Simulation summary

Within PET-MAD-S 1.6 (machine-learned potential), RbCsZn2P2 (space group P-3m1) is found to have a volume of 26.9 Å³ per atom.
Within B1WC, Cd4STe3 (space group Amm2, no. 38) is found to have a volume of 31.4 Å³ per atom.
Within HSE03, TlHgAs3O6 (space group R3, no. 146) is found to have a volume of 20.0 Å³ per atom.
Within PET-OMAD-S (machine-learned potential), Cd4SSe3 (space group Pmn2_1, no. 31) is found to have a volume of 27.3 Å³ per atom.
ZrFe4Au (space group F-43m) (-1.5% biaxial strain in the (001) plane) was studied in MACE-MPA-0 (machine-learned potential), where its volume equals 14.0 Å³ per atom.
Within WC, Sc4CdP4S (space group R3m, no. 160) is found to have a volume of 25.2 Å³ per atom.
Within r2SCAN+D3(BJ), Hg6Se5S (space group C2, no. 5) is found to have a volume of 26.0 Å³ per atom.
Within GFN1-xTB (tight binding), B4PAs2Sb (space group Pmm2, no. 25) ((100)-plane biaxial strain: +0.5%) is found to have a volume of 13.7 Å³ per atom.
Within GAM, antiperovskite Mg3NBi (under 15 GPa) is found to have a volume of 15.3 Å³ per atom.
In the lab, MgS (Fm-3m) shows a volume of 17.61 Å³/atom (diffraction). Within MACE-MPA-0 (machine-learned potential), magnesium sulfide (MgS) (space group P4_2/mnm, no. 136) is found to have a volume of 24.4 Å³ per atom.
Sr2Ag3In (space group Cm) was studied in SG4, where its volume equals 25.7 Å³ per atom.
As measured, SrCaSi (Pnma) has a volume of 30.63 Å³/atom (diffraction). Within PET-OMat-S (machine-learned potential), SrCaSi (space group F-43m) is found to have a volume of 33.9 Å³ per atom.
AgHg2InSe2S2 (space group Fmm2) was studied in MACE-MPA-0+D3(BJ) (machine-learned potential), where its volume equals 27.0 Å³ per atom.
Within GGA-PBEsol, strontium tantalum vanadium oxide (Sr3TaVO8) (space group R3m, no. 160) is found to have a volume of 14.7 Å³ per atom.
When LiO4Cl (Pnma) is measured, the volume is 11.91 Å³/atom (173 K, diffraction). LiO4Cl (space group I-42m, no. 121) was studied in r²SCAN, where its volume equals 11.5 Å³ per atom.
cesium lithium zirconium fluoride (CsLiZrF6) (space group P312, no. 149) was studied in B3PW91, where its volume equals 19.5 Å³ per atom.
Within OFR2, the Ta-Nb-Ru compound Ta2NbRu (space group P4/mmm, no. 123) ((100)-plane biaxial strain: -1.5%) is found to have a volume of 16.2 Å³ per atom.
Within MACE-MPA-0 (machine-learned potential), InGaSSe (space group R3m, no. 160) (remark: doubtful: it relaxed to a cell whose proportions differ from the given one's by over 8%) is found to have a volume of 23.7 Å³ per atom.
Within LDA, yttrium palladium aluminum germanide (Y3PdAl3Ge2) (space group P-62m, no. 189) is found to have a volume of 18.9 Å³ per atom.
the Ti-Nb-Ni-Zn compound TiNbNi2Zn2 (space group P-3m1, no. 164) was studied in r²SCAN, where its volume equals 13.4 Å³ per atom.
Within LDA, copper zirconium arsenide (Cu2ZrAs2) (space group P-3m1, no. 164) is found to have a volume of 16.3 Å³ per atom.
Within B3PW91, TlRbGeCl5Br (space group Imm2, no. 44) is found to have a volume of 30.0 Å³ per atom.
Within PET-OMat-S (machine-learned potential), Ag2CdGeS2Te2 (space group Fmm2) is found to have a volume of 28.1 Å³ per atom.
silver zinc aluminum selenide (AgZnAlSe3) (space group Cm, no. 8) was studied in r²SCAN, where its volume equals 24.0 Å³ per atom.
Within MACE-MPA-0 (machine-learned potential), CuInGa4O8 (space group F-43m) is found to have a volume of 11.3 Å³ per atom.
Within LDA, SnSi2Ge3 (space group P3m1) is found to have a volume of 22.6 Å³ per atom.
Within r²SCAN, the Ir-Zn compound IrZn6 (space group Fm-3m, no. 225) is found to have a volume of 14.9 Å³ per atom.
Al4P3As (space group R3m, no. 160) ((0001)-plane biaxial strain: -1.5%) was studied in GGA-PBEsol, where its volume equals 20.6 Å³ per atom.
Within BEEF-vdW, AlIn2As2Sb (space group Imm2, no. 44) is found to have a volume of 30.2 Å³ per atom.
the Zr-Au-Al compound ZrAuAl (space group P-6m2, no. 187) was studied in r²SCAN, where its volume equals 18.5 Å³ per atom.
Within r²SCAN, Heusler Co2MnSb (space group Fm-3m) is found to have a volume of 13.3 Å³ per atom.
Within CAM-B3LYP, Cd4K2Cs2AsP3 (space group Cm, no. 8) (under 2 GPa) is found to have a volume of 29.4 Å³ per atom.